Calculated properties

crystal; space group; system; method; remark; volume per atom [Å³/atom]; experiment
HfSnS4; P-4m2; -; DFT (LDA); -; 20.5; -
CoFe; P-6m2; -; PET-OMat-S (machine-learned potential); not the ground state; 10.0; CoFe (Pm-3m): volume 11.66 Å³/atom (diffraction)
ordered CsCl0.5Br0.5; C2/m; -0.8% biaxial strain in the (001) plane; PET-OMat-S (machine-learned potential); -; 47.0; -
SbB2N3; Amm2; -; rev-vdW-DF2; -; 10.7; -
PdNiGeSi; Pm; -; DFT-PBE; -; 14.5; -
ordered Hf0.4Ti0.6N; C2/m; +1% biaxial strain in the (001) plane; PET-MAD-S 1.6 (machine-learned potential); -; 10.6; -
CoNiSi; P3m1; -; SevenNet-0 (machine-learned potential); -; 10.8; -
MnZn; Pm-3m; -; MS2; -; 12.8; volume 14.47 Å³/atom (diffraction)
RuNi2Ge; Fm-3m; -; SCAN; -; 12.0; -
InGaPSb; R3m; at 3 GPa; MACE-MPA-0 (machine-learned potential); -; 26.7; -
AgLi7O4; P2/m; -; DFT-PBEsol; -; 12.4; -
ZrSiO4; Pmc21; -; MACE-MPA-0 (machine-learned potential); -; 17.9; ZrSiO4 (I41/amd): volume 10.99 Å³/atom (diffraction)